Calculations on the fluorite-type lanthanum dihydride (110) surface (5.9 Å slab) with PBEsol yield a work function of 1.86 eV.
Calculations on a (010) slab of NaLiTi2O4 (sodium lithium titanium oxide) (space group C2/m, No. 12) (7.3 Å slab) with LDA yield a work function of 2.25 eV.
With PBE+rVV10L, we obtain for the (11-20) surface of AuAg (space group R-3m) (4.4 Å film) a work function of 4.84 eV.
With MS2, we obtain for the (100) surface of LaRhGe3 (space group I4mm) (6.6 Å film) a work function of 3.98 eV.
Calculations on a (11-20) slab of Co-Cu compound CoCu (space group P-6m2, No. 187) (4.9 Å slab) with PBEsol yield a work function of 4.57 eV.
Calculations on the copper (110) surface (6.3 Å slab) with PBE yield a work function of 4.34 eV. When it is measured, the work function is 4.7 eV (fcc, (110) face).
With PBE, we obtain for a (11-20) slab of La2NiSi3 (lanthanum nickel silicide) (space group P-6m2, No. 187) (4.0 Å slab) a work function of 3.78 eV.
With PBEsol, we obtain for a (001) slab of Ru-Ni-Cu compound Ru2Ni2Cu (space group C2/m, No. 12) (10.8 Å slab) a work function of 5.06 eV.
With PBEsol, we obtain for a (111) surface slab of nickel disilicide (ca. 9 Å thick, outermost silicon exchanged for tungsten) (remark: doubtful) a work function of 4.27 eV.
Calculations on a (11-20) slab of TiTaAlC (titanium tantalum aluminum carbide) (space group P-3m1, No. 164) (4.6 Å slab) with r2SCAN yield a work function of 3.82 eV.
Calculations on a (100) surface slab of TaMoGe2Si2 (≈8-Å-thick layer with the outermost Ge substituted by C, indices in the ordered crystal's lattice basis) with PBE yield a work function of 4.62 eV.
With PBE, we obtain for the δ-Ni2Al3 (10-10) surface (space group P-3m1, No. 164) (7.0 Å slab) a work function of 4.53 eV.
With r2SCAN, we obtain for a 2D sheet of 1T-tantalum disulfide (space group P-3m1, No. 164) (4 layers thick) a work function of 5.20 eV. When TaS2 (P-3m1) is measured, the work function is 5.2 eV.
Calculations on the (001) surface of ZnPt (space group P213) (7.3 Å film) with PBE yield a work function of 4.89 eV.
With LDA, we obtain for the CsCl-type MgAu (110) surface (6.9 Å slab) a work function of 4.07 eV.
With PBE+D3(BJ), we obtain for a 2D sheet of AuBiAsBr (space group R3m, No. 160) (2 layers thick) (remark: doubtful) a work function of 5.43 eV.